{"formula": "Zn2MgO3", "sg": "P3m1", "case": "Cu_Zn (site 3 of 4), 8.33% Cu substitution", "xc": "r2SCANh", "theoretical largest gap near EF [eV]": 0.970, "theoretical E_gap (HOMO-LUMO) [eV]": 0.000, "experimental value": "Zn2MgO3 (alloy, P63mc): band gap = 3.99 eV (film, optical transmission)"}
{"formula": "Al2PSb", "sg": "R3m", "case": "neutral P-on-Al antisite (next to 1 P and 3 Sb), 28-atom cell", "xc": "RPBE", "theoretical largest gap near EF [eV]": 0.376, "theoretical E_gap (HOMO-LUMO) [eV]": 0.288}
{"formula": "GeSi5N8", "sg": "Pm", "case": "neutral V_N (site 2 of 8), 28 atoms per supercell", "xc": "optB88-vdW", "theoretical largest gap near EF [eV]": 1.550, "theoretical E_gap (HOMO-LUMO) [eV]": 0.157}
{"formula": "SiGe", "sg": "P21/m", "case": "under +2% of biaxial strain in the (001) plane ({110} on the underlying cubic axes)", "xc": "GGA-PBEsol", "theoretical largest gap near EF [eV]": 0.274, "theoretical E_gap (HOMO-LUMO) [eV]": 0.274, "experimental value": "Si0.5Ge0.5 (alloy, amorphous): optical gap = 1.45 eV (film, hydrogenated a-Si,Ge:H, about 50 at.% Ge, glow discharge, Tauc plot)"}
{"formula": "cubic barium zirconate", "sg": "Pm-3m", "case": "Sc_Zr, sublattice concentration 1/8", "xc": "HSE", "remark": "doubtful: the k-mesh, or the interpolation on it, may be too coarse", "theoretical largest gap near EF [eV]": 4.588, "cell spin magnetic moment [Bohr magnetons]": 1, "largest local spin magnetic moment μ_spin [Bohr magnetons]": 0.070, "experimental value": "undoped BaZrO3 (cubic perovskite, Pm-3m): band gap = 4.74 eV (UV-visible transmittance)"}
{"formula": "MgZnO2", "sg": "Cm", "case": "under -2% of biaxial strain in the (10-10) plane", "xc": "HSE06@PBE", "theoretical largest gap near EF [eV]": 3.477, "theoretical E_gap (HOMO-LUMO) [eV]": 3.477, "experimental value": "MgZnO2 (alloy, P63mc): band gap = 4.5 eV (film)"}
{"formula": "Si7Ge", "sg": "Cm", "case": "neutral V_Si (site 7 of 7), 32 atoms per supercell", "xc": "HSE06@PBE", "remark": "doubtful: the cell, or its vacuum, may be too small for this result", "theoretical largest gap near EF [eV]": 0.821, "theoretical E_gap (HOMO-LUMO) [eV]": 0.821}
{"formula": "BaTiO3", "sg": "Pm", "case": "neutral Ti vacancy, 30-atom cell", "xc": "GGA-PBE", "remark": "doubtful", "theoretical largest gap near EF [eV]": 2.406, "experimental value": "undoped BaTiO3 (tetragonal, P4mm): band gap = 3.3 eV"}
{"formula": "In2ScAlN4", "sg": "Pm", "xc": "GGA-PBE", "theoretical largest gap near EF [eV]": 1.082, "theoretical E_gap (HOMO-LUMO) [eV]": 1.082}
{"formula": "Mo2Se3Te", "sg": "P-3m1", "case": "neutral V_Te, 36 atoms per supercell", "xc": "GGA-PBE", "theoretical largest gap near EF [eV]": 0.252, "theoretical E_gap (HOMO-LUMO) [eV]": 0.103, "experimental value": "Mo2Se3Te (alloy, P63/mmc): optical gap = 1.42 eV (1 layer, photoluminescence peak)"}
{"formula": "GaScCu2O4", "sg": "P-3m1", "case": "neutral V_Cu, 32 atoms per supercell", "xc": "GGA-PBE", "remark": "doubtful", "theoretical largest gap near EF [eV]": 1.179}
{"formula": "gallium(II) sulfide", "case": "nanosheet", "xc": "HSE", "theoretical largest gap near EF [eV]": 3.353, "theoretical E_gap (HOMO-LUMO) [eV]": 3.353}
{"formula": "In2SeS", "case": "nanosheet", "xc": "HSE03", "theoretical largest gap near EF [eV]": 2.452, "theoretical E_gap (HOMO-LUMO) [eV]": 2.452}
{"formula": "AlGaInAs3", "sg": "Imm2", "xc": "PBE+D3", "theoretical largest gap near EF [eV]": 0.262, "theoretical E_gap (HOMO-LUMO) [eV]": 0.262}
{"formula": "Ga5AlP3As3", "sg": "Pmm2", "case": "neutral As vacancy (site 3 of 3), 24-atom cell", "xc": "PBE+D3(BJ)", "theoretical largest gap near EF [eV]": 0.266, "theoretical E_gap (HOMO-LUMO) [eV]": 0.000}
{"formula": "In4PAs3", "sg": "Pmm2", "xc": "r²SCAN", "theoretical largest gap near EF [eV]": 0.323, "theoretical E_gap (HOMO-LUMO) [eV]": 0.323}
{"formula": "24R-silicon carbide", "sg": "R3m", "case": "Al_Si (site 6 of 8), 4.17% Al substitution", "xc": "GFN1-xTB (tight binding)", "theoretical largest gap near EF [eV]": 1.869, "theoretical E_gap (HOMO-LUMO) [eV]": 0.000, "experimental value": "undoped SiC (24R, R3m): band gap = 2.73 eV"}
{"formula": "ZnSiO3", "sg": "R32", "case": "neutral Si-on-Zn antisite, 40-atom cell", "xc": "r²SCAN", "theoretical largest gap near EF [eV]": 2.386, "theoretical E_gap (HOMO-LUMO) [eV]": 1.955}
{"formula": "Zn5Cd5S2Te8", "sg": "P1", "case": "Mg_Zn (site 1 of 5), sublattice concentration 1/10", "xc": "GGA-PBEsol", "theoretical largest gap near EF [eV]": 0.321, "theoretical E_gap (HOMO-LUMO) [eV]": 0.321}
{"formula": "boron nitride", "case": "neutral V_B in a sheet, 32 atoms per supercell", "xc": "GGA-PBE", "theoretical largest gap near EF [eV]": 2.942, "theoretical E_gap (HOMO-LUMO) [eV]": 0.115}
{"formula": "Al2Ga2SiO8", "sg": "Cm", "xc": "HSE06@PBE", "theoretical largest gap near EF [eV]": 5.332, "theoretical E_gap (HOMO-LUMO) [eV]": 5.332}
{"formula": "SnZrSe4", "case": "Sb_Sn in a sheet, sublattice concentration 1/6", "xc": "GGA-PBE", "theoretical largest gap near EF [eV]": 0.256, "theoretical E_gap (HOMO-LUMO) [eV]": 0.000}
{"formula": "HfTiO4", "sg": "Pc", "case": "neutral Hf-on-Ti antisite, 24-atom cell", "xc": "GGA-PBEsol", "theoretical largest gap near EF [eV]": 3.058, "theoretical E_gap (HOMO-LUMO) [eV]": 3.058, "experimental value": "HfTiO4 (orthorhombic, Pbcn): optical gap = 3.42 eV (film, annealed, indirect allowed transition, XPS Hf:Ti 0.38:0.62, optical absorption)"}
{"formula": "α-lead(II) oxide", "sg": "P4/nmm", "case": "Ga_Pb, sublattice concentration 1/16", "xc": "rev-vdW-DF2", "theoretical largest gap near EF [eV]": 1.083, "theoretical E_gap (HOMO-LUMO) [eV]": 0.347, "experimental value": "undoped PbO (tetragonal, P4/nmm): band gap = 1.9 eV (indirect)"}